First-principles data

In2AlAs3 (space group P3m1) by r2SCAN -> bulk modulus 63 GPa
SnGe2SiO8 (space group Pmmm) by MACE-MPA-0 (machine-learned potential) -> bulk modulus 211 GPa
Zn5HgS3Te3 (space group P3m1) by Stillinger-Weber (force field) -> bulk modulus 85 GPa
delafossite silver indium oxide by MACE-MPA-0 (machine-learned potential) -> bulk modulus 96 GPa
La2Mg17 (space group R-3m) by PET-OMat-S (machine-learned potential) -> bulk modulus 38 GPa
cubic antiperovskite Ca3BiN, on the lattice of Ca3AuN by PBEsol -> bulk modulus 72 GPa
rock-salt BaO (space group Fm-3m) by revPBE+D3(BJ) -> bulk modulus 70 GPa; vs experiment: bulk modulus 69 GPa (NaCl type)
nickel (Ni) (space group Fm-3m) by r2SCAN -> bulk modulus 220 GPa; vs experiment: bulk modulus 183 GPa (fcc, polycrystal)
Hf2Co12P7 (space group P-6) by SevenNet-0 (machine-learned potential) -> bulk modulus 220 GPa
GaAlAsSb (space group R3m) by SevenNet-l3i5 (machine-learned potential) -> bulk modulus 51 GPa
CdPbAs2 (space group P-4m2) by PET-MAD-S 1.6 (machine-learned potential) -> bulk modulus 50 GPa
TiMoS4 (space group P-6m2) by LDA -> bulk modulus 64 GPa
SiGe (space group P-6m2) by LDA -> bulk modulus 85 GPa
selenium (Se) (space group R-3) by rev-vdW-DF2 -> bulk modulus 16 GPa; vs experiment: Se (P3221): bulk modulus 14.9 GPa (single crystal, high-pressure single-crystal X-ray diffraction)
Ta3PdSi4 (space group Pm) by MACE-MPA-0 (machine-learned potential) (remark: doubtful: it relaxed to a cell whose proportions differ from the given one's by over 8%) -> bulk modulus 197 GPa
CdHgSeTe (space group P3m1) by PET-OMAD-S (machine-learned potential) -> bulk modulus 44 GPa